Simulation summary

Within PBEsol, ordered Mg0.5Zn0.5Al2O4 in F-43m, no. 216 is found to have a Hill-averaged shear modulus G_H of 100.6 GPa, a Young's modulus (Voigt–Reuss–Hill average) of 257.9 GPa, an elastic tensor component C11 of 280.3 GPa, an elastic tensor component C12 of 155.7 GPa and an elastic tensor component C44 of 138.7 GPa.
AuAg9In2 in Cmmm (at 3 GPa) was studied in PET-OMat-S (machine-learned potential), where its V/N equals 18.0 Å³ per atom.
Li2Si in R-3m, no. 166 (-3% strain applied along the [0001] axis) was studied in PBE+D2, where its density of states within about 0.2 eV of the Fermi energy equals 0.195 states/eV per atom.
Within MACE-MPA-0 (machine-learned potential), NbTaYLaO8 in P2, no. 3 is found to have a V/N of 13.4 Å³ per atom.
Within PBE, TiNb3Ru8Al4 in R-3m (+2.4% biaxial strain in the (0001) plane) is found to have a theoretical bandgap of 0.00 eV.
Within revTPSS, TiCrCN in R3m, no. 160 (remark: not the ground state) is found to have a net spin moment of 0.54 μ_B/atom.
Within revTPSS, CaCuOTe in Cmcm (remark: doubtful: it includes the strain energy of another functional's geometry) is found to have a formation enthalpy of -1.25 eV/atom.
Within r2SCAN, cubic TaNaO3 ((001) in-plane biaxial strain of +3%) is found to have a V/N of 12.9 Å³ per atom. When unstrained TaNaO3 (Pm-3m) is measured, the volume is 12.15 Å³/atom (diffraction).